2H-carborundum, (10-10) slab, 5.3 Å thick hydrogen-passivated film by DFT-PBEsol -> E_surf with the bulk solid and H2 molecules as reference states -0.014 J/m²
CdI2-type platinum(IV) selenide, 2D sheet, 2-layer-thick film by PBE+D3(BJ) -> ⟨dNN⟩ 2.518 Å, vertical distance between the top and bottom atoms 7.607 Å, average spacing between neighboring layers 4.977 Å
As4HfZr (No. 31), (100) slab, 7.3 Å thick layer by DFT (LDA) (remark: doubtful) -> density of states within about 0.2 eV of the Fermi energy 0.267 states/eV per atom
zirconium mononitride (ZrN) (No. 63), neutral missing N atom (V_N), 32-atom supercell at +2.25% (10-10) epitaxial strain by LAK -> density of states within about 0.4 eV of the Fermi energy 0.322 states/eV per atom
Al4Co3Rh (No. 229), substitutional In impurity at the Al site (In_Al), 1 out of 16 by rSCAN (remark: doubtful) -> density of states within about 0.4 eV of the Fermi energy 0.395 states/eV per atom
Nb2AsP (Imm2), (010) surface, 5.1 Å film by DFT-PBEsol -> density of states within about 0.2 eV of the Fermi energy 0.946 states/eV per atom
Al2GaIn2N8Y3 (No. 8) by DFT-PBE (remark: doubtful: it includes the strain energy of another functional's geometry) -> formation energy -0.70 eV atom⁻¹
muriate of potash (KCl) by DFT-PBE -> low-frequency dielectric constant 5.5; vs measured: static permittivity 5.03 (298 K, at 10 kHz)
anti-NiAs-type niobium mononitride, (10-10) slab, 10.3 Å thick layer by DFT-PBE -> surface energy per unit area 2.22 J/m²
As2GaIn2P (No. 119), (100) slab, 8.4 Å thick layer by DFT-PBE -> valence band maximum below the vacuum level 4.95 eV
rhombohedral Bi (R-3m), (10-11) surface, 11.3 Å film by DFT-PBE -> ⟨dNN⟩ 3.121 Å, distance between the top and bottom atomic planes of the slab 9.445 Å, minimum interatomic distance 3.117 Å
MgO2Zn (No. 160) by DFT-PBE -> volume per atom 12.3 Å3/atom
Al4As2InP3 (No. 8), (010) slab, 8.0 Å thick layer by DFT-PBE -> ⟨dNN⟩ 2.397 Å, distance between the top and bottom atomic planes of the slab 6.907 Å, minimum interatomic distance 2.341 Å
Ge3Si (R3m), neutral Si vacancy, 28-atom cell, Ge-rich by DFT (LDA) (remark: doubtful: it includes the strain energy of another functional's geometry) -> ΔEf 2.98 eV
beta-GaS (P63/mmc), sheet, 1 layer by optB88-vdW -> CBM depth below vacuum 3.73 eV
MgZrO3 (R3c), (11-20) surface, 8.0 Å film by PET-OMat-S (machine-learned potential) -> surface energy per unit area 1.42 J/m²
AsFe4P (No. 99), substitutional Sn impurity at the As site (Sn_As), 1 out of 4 by DFT-PBE (remark: not the ground state; doubtful: the average over energy may be far from the value at the Fermi level itself, and can even change the other way) -> near-EF spin polarization -58.01 %
O4TiZr (No. 7) by DFT-PBE -> volume per atom 11.2 Å3/atom
CoPd, (100)-oriented slab, ≈8-Å-thick layer, film plane {110} in the underlying cubic frame by DFT-r2SCAN -> net magnetization 1.18 Bohr magnetons per atom
Cd2Li2Pd7Pt5 (No. 121) by DFT-r2SCAN -> density of states within about 0.4 eV of the Fermi energy 0.749 states/eV per atom, E_mix (ref. LiPt6Cd and LiPd6Cd, both P4/mmm) -12.64 meV atom⁻¹
Cd5MgS6 (No. 157) by DFT-PBEsol -> Γ-point frequency of the computational cell's topmost phonon branch 334.6 cm⁻¹, E_mix (ref. CdS and MgS, both P63mc) 0.913 meV atom⁻¹
MoSe3TeW (No. 31) by PET-OMAD-S+D3(BJ) (machine-learned potential) (remark: without LO-TO splitting) -> top zone-centre optical mode 330 cm⁻¹
CoNiSi2Ti2 (No. 31), substitutional Hf impurity at the Ti site (Hf_Ti) (site 2 of 2), 12.5% Hf substitution by DFT-PBE -> cell parameter a 3.687 Å, length of lattice vector b 6.188 Å, c-axis length 7.001 Å, mean dopant–neighbour distance over the 11 closest atoms 2.763 Å, per-atom volume change ΔV/V0 1.478 %
wurtzite cadmium(II) telluride, (11-20) slab, 4.6 Å thick layer by DFT (LDA) -> computed lowest direct bandgap 2.404 eV; vs measured: CdTe (P63mc): band gap 1.47 eV (film, UV-Vis absorption)